Crystal	Space group	Method	r2SCAN band gap before spin-orbit correction [eV]	observed
RbLa2C6O6N6Cl	P63/m	r2SCAN	4.84	-
Ge2PoO6	P-31m, trigonal	r2SCAN	3.33	-
C2H10K4N2OPbSe4	P-1, triclinic	r2SCAN	1.65	-
Sn2Si2O7	P-1, triclinic	r2SCAN	3.27	-
NaSr2AlP3	C2/m	r2SCAN	0.56	-
AlH5C6OCl2	P-1, triclinic	r2SCAN	3.97	-
AlN	R3m, rhombohedral	r2SCAN	4.47	AlN (adamantine, P63mc): band gap = 6.2 eV (300 K)
MgAl2S4	Fd-3m	r2SCAN	3.00	MgAl2S4 (Pnma): optical gap = 4.33 eV (at 13 K, by optical absorption, on a single crystal)
CsRbAl2As2O7	Imm2, orthorhombic	r2SCAN	4.13	-
C2H6S2	P21/c	r2SCAN	3.95	-
CaIn2P2	R-3m	r2SCAN	0.83	-
Na6O(PO4)Br	F-43m, cubic	r2SCAN	3.01	-